monoclinic Rb₂H₂S [C2/c, No. 15]
functional: DFT-r2SCAN
average distance from the S site to its 10 nearest neighbors: 3.377 Å

trigonal Ge₄SiC₃ [P3m1, No. 156]
functional: MACE-MPA-0 (machine-learned potential)
volume per atom: 15 A^3/atom

BaSr2CaTe4 [P2/m]
functional: PET-OMAD-S+D3(BJ) (machine-learned potential)
softest optical mode frequency at q = 0 (negative if unstable): 45.18 1/cm

monoclinic dibismuth tetroxide (BiO₂) [C2/c, No. 15], +3% [001] uniaxial strain
functional: DFT-PBEsol
remark: without LO-TO splitting
highest phonon wavenumber at q = 0 (without LO–TO splitting): 642 1/cm

orthorhombic BaAl₂Se₄ [Ama2, No. 40]
functional: DFT-PBEsol
remark: doubtful: two programs disagree under PBEsol
effective mass of electrons: 0.24 m₀

Fr2Au2SeS [Amm2]
functional: DFT-PBEsol
calculated band gap: 1.5 eV

tetragonal cadmium aluminum sulfide (CdAl₂S₄) [P-42m, No. 111]
functional: DFT (LDA)
volume per atom: 21 A^3/atom
expt.: CdAl2S4 (I-4): volume 22.82 Å³/atom (diffraction)

tetragonal NbZrCu₂ [P4mm, No. 99]
functional: DFT-HSE06
elastic constant C13: 123.3 GPa
elastic constant C33: 201.3 GPa
elastic constant C44: 74.43 GPa
ν (Hill average): 0.333
polycrystalline longitudinal sound velocity: 5.230 km s⁻¹
transverse wave speed c_T in a polycrystalline solid: 2.616 km s⁻¹

Tl2HSeBr [P21/m], +1.2% biaxial strain in the (001) plane
functional: DFT-PBEsol
remark: without LO-TO splitting
highest phonon wavenumber at q = 0 (without LO–TO splitting): 2215 1/cm

tetragonal HfCu [P4/nmm, No. 129]
functional: DFT-HSE06
B_0: 126 GPa

cubic AgNi₄Sn [F-43m, No. 216]
functional: DFT-r2SCAN
lattice constant a: 6.800 Å
ρ: 9.744 g/cm^3
mean NN distance: 2.542 Å
average distance from Ni to its 6 nearest neighbors: 2.404 Å

rhombohedral MgZn₃S₃Se [R3m, No. 160]
functional: DFT-PBEsol
formation energy from the elements: -0.9 eV per atom

CsRbAg2S2 [P4mm]
functional: vdW-DF2
formation energy from the elements: -0.8 eV per atom

YSeF [Pnma]
functional: DFT-PBEsol
mean clamped-ion dielectric constant: 5.276
orientationally averaged refractive index in the long-wavelength limit: 2.297

monoclinic CuCdAlS₃ [Cm, No. 8], -2% (001) biaxial strain
functional: DFT-PBEsol
softest optical mode frequency at q = 0 (negative if unstable): 55.96 1/cm

Hg4ZnS3Se2 [R3m]
functional: DFT-r2SCAN
formation energy from the elements: -0.4 eV per atom